Simulation summary

compound & symmetry & method & average volume per atom [Å³ per atom] & expt. \\
\hline
metallic silver & No. 229 & r2SCAN meta-GGA & 17.4 & Ag (Fm-3m): volume 17.06 Å³/atom (diffraction) \\
Mg2Pt5P2 & No. 123 & r2SCAN meta-GGA & 15.4 & - \\
SmCuO2 & No. 166 & MACE-MPA-0 (machine-learned potential) & 16.8 & volume 16.51 Å³/atom (diffraction) \\
CdSn7O8 & No. 25 & DFT-LDA & 16.7 & - \\
monoclinic NiCo2Se4 & - & r2SCAN meta-GGA & 16.3 & - \\
EuZn2Si2 & No. 69 & GGA-PBEsol & 17.5 & - \\
Y5InSe4 & No. 87 & r2SCAN+D3(BJ)-ATM & 24.9 & - \\
Ba3Ag4Sn2 & C2/m & r2SCAN meta-GGA & 32.2 & - \\
Zr2Co3Ni3 & No. 47 & GGA-PBEsol & 12.5 & - \\
Sc2CoAs & No. 38 & GGA-PBEsol & 16.8 & - \\
SrCaAg4 & C2 & PET-OMAD-S (machine-learned potential) & 23.4 & - \\
Mg2GeSiO6 & No. 9 & MACE-MPA-0+D3(BJ) (machine-learned potential) & 10.7 & - \\
HgIn2PbCl4 & No. 12 & HSE06 hybrid DFT & 32.3 & - \\
Rh2Si & Pnma & r2SCAN meta-GGA & 13.1 & - \\
ordered Na0.125Li0.875O & No. 44 & MACE-MPA-0 (machine-learned potential) & 10.7 & - \\
NiPt3O8 & No. 164 & r2SCAN+rVV10 & 11.0 & - \\